r2SCAN run on Chevrel phase HoMo6Se8 finished: bulk modulus = 81 GPa
r²SCAN+U run on BaCr3(BO3)4 [R32, No. 155] finished: bulk modulus = 167 GPa
r2SCAN run on Y2RuSnC [P4/mmm, No. 123] finished: bulk modulus = 114 GPa
r2SCAN run on Hf3Co2Au3 [P-62m] finished: bulk modulus = 161 GPa
r2SCAN run on NiPd3Al4 [P4/mmm, No. 123] finished: bulk modulus = 173 GPa
r2SCAN run on CoSi [Pnma] finished: bulk modulus = 194 GPa [experiment: CoSi (P213): bulk modulus 207 GPa]
r2SCAN run on YRh2Si2 [I4/mmm] finished: bulk modulus = 165 GPa
r2SCAN run on AlIr2O6 [P321, No. 150] finished: bulk modulus = 262 GPa
r2SCAN run on Hf4Ru7Ge6 [Im-3m, No. 229] finished: bulk modulus = 210 GPa
r2SCAN run on Li2Ta4O11 [R-3c, No. 167] finished: bulk modulus = 170 GPa
r²SCAN+U run on FeAsO4 [P-1, No. 2] finished: bulk modulus = 37 GPa
r2SCAN run on Sc2Pd3Au2 [C2/m, No. 12] finished: bulk modulus = 143 GPa
r2SCAN run on AlAsO4 [I-4, No. 82] finished: bulk modulus = 23 GPa [experiment: AlAsO4 (trigonal, P3121): bulk modulus 36 GPa]
r2SCAN run on CaSc2S3 [P-3m1, No. 164] finished: bulk modulus = 88 GPa
r2SCAN run on Y2Pt2Zn [Immm, No. 71] finished: bulk modulus = 119 GPa
r2SCAN run on Ag3RuF7 [Cm, No. 8] finished: bulk modulus = 42 GPa